DFT results

MS-B86bl gives AlInBAs₃ [Cm, monoclinic] a calculated VBM–CBM gap of 0.59 eV. TPSSh predicts that zinc-blende SiGe [F-43m] has a calculated VBM–CBM gap of 1.06 eV. As measured, Si0.5Ge0.5 (alloy, amorphous) has an optical gap of 1.43 eV (film, hydrogenated a-Si,Ge:H, about 50 at.% Ge, magnetron sputtered, Tauc plot). GW (G₀W₀@r2SCAN) predicts that SnSr₂O₃Se [Ama2, orthorhombic] has a calculated VBM–CBM gap of 4.07 eV. HSE06 hybrid DFT predicts that ordered Sn₀.₅Si₀.₅O₂ [Cmmm, orthorhombic] (ε_biax = +2% in the (010) plane) has a calculated VBM–CBM gap of 3.57 eV. HISS+SOC gives ZnCd₂SnO₄ [Imma, orthorhombic] a calculated VBM–CBM gap of 0.92 eV. HSE06+D3(BJ) predicts that bulk Janus 3R-MoSSe (ε_biax = -1.5% in the (0001) plane) has a calculated VBM–CBM gap of 1.42 eV. Experiment gives MoSSe (Janus 1H monolayer, P3m1) an optical gap of 1.75 eV (monolayer, 77 K, photoluminescence). LDA+U gives Sc2PbTiO6 [R3] (+1.2% biaxial strain in the (0001) plane) a calculated VBM–CBM gap of 2.58 eV. DD-RSH-CAM predicts that GaAl4P5 [I-4] (+1.6% biaxial strain in the (001) plane, other dimensions held) has a calculated VBM–CBM gap of 2.33 eV. DFT-LDA gives AlCoTi [I4mm, tetragonal] (-1.5% strain applied along the [001] axis) a calculated VBM–CBM gap of 0.00 eV. HSE06 hybrid DFT gives TaW5 [Cmmm] (at 1.5 GPa) a calculated VBM–CBM gap of 0.00 eV. r2SCAN+SOC gives Ru₃CoY₂P₄ [C222, orthorhombic] (ε_biax = +2% in the (001) plane) a calculated VBM–CBM gap of 0.00 eV. vdW-DF-cx predicts that ordered SnSe₀.₂₅Te₀.₇₅ [R3̄m, rhombohedral] (at the lattice parameters of Pb₄SeTe₃) (remark: doubtful: the gap is so narrow that the bands may be crossed or inverted) has a calculated VBM–CBM gap of 0.13 eV.